Calculations on Co1 P1 Zr1 in F-43m with DFT-PBE (remark: doubtful) yield a conduction-band effective mass of 2.48 m_e.
With DFT-r2SCAN, we obtain for Hg1 Se1 Sn1 Te1 in Pmm2 (-3% axial strain in the [001] direction) a d_max from Sn to its first coordination shell of 3.279 Å and a mean transverse normal strain of 0.669 %.
With PET-MAD-S 1.6+D3(BJ) (machine-learned potential), we obtain for Be4 Br3 I5 in P1 a cell volume per atom of 31.7 Å3/atom.
Calculations on N11 Si6 Y3 in P4bm with DFT-PBEsol yield a calculated smallest direct gap of 3.033 eV.
Calculations on Al3 As1 P1 Sb1 in Cm with DFT-PBEsol yield a cell volume per atom of 24.0 Å3/atom.
With DFT-r2SCAN, we obtain for In2 O3 in Pbcn a cell volume per atom of 12.3 Å3/atom. When In2 O3 (R-3c) is measured, the volume is 12.61 Å³/atom (diffraction).
Calculations on C3 Ge2 Pb1 Si4 in P3m1 with DFT-PBE yield a density of states N(E) averaged over approximately E_F ± 0.2 eV of 0.198 states/eV per atom.
Calculations on Ge1 Ir1 Ni3 Si3 in Pm with DFT-PBEsol yield a density of states N(E) averaged over approximately E_F ± 0.2 eV of 0.276 states/eV per atom.
Calculations on ThAl2 in P6/mmm (+2.4% uniaxial strain along [0001], other dimensions held) with MACE-MPA-0 (machine-learned potential) (remark: without LO-TO splitting) yield an ω_max(Γ) of 376 1/cm.
With PBEsol+D3(BJ), we obtain for Ge3Si3N8 in C2 a conduction-band effective mass of 0.37 m_e.
With SevenNet-0 (machine-learned potential), we obtain for Cd1 Mg1 O4 Zn2 in P3m1 (P3m1 ordering, 10% unlike pairs) an E_f of -1.63 eV atom⁻¹.
With DFT-PBE, we obtain for Al4 Mo1 Ti1 in Amm2 a cell volume per atom of 15.5 Å3/atom.
Calculations on Re1 Se1 Te1 in P-3m1 with rVV10 yield a mass density of 8.986 g/cc, an average nearest-neighbor distance ⟨d_NN⟩ of 2.622 Å, an a-axis length of 3.568 Å, a c of 13.17 Å and an average Re-site bond length (6 nearest neighbors) of 2.652 Å.
With vdW-DF-C09, we obtain for Au1 In8 Pd1 in C222 a cell volume per atom of 24.1 Å3/atom.
Calculations on Ba1 O6 Pb1 Zr2 in Pmm2 (+3% isotropic strain within the (100) plane) with DFT-PBEsol yield a d_max from O to its first coordination shell of 2.342 Å and a strain perpendicular to the (100) plane of -1.869 %.
With PET-MAD-S 1.6 (machine-learned potential), we obtain for Au1 Cu1 in P4/mmm (lattice fixed to that of CuIn) a lowest ω_opt(Γ) (< 0 if imaginary) of 94.24 1/cm.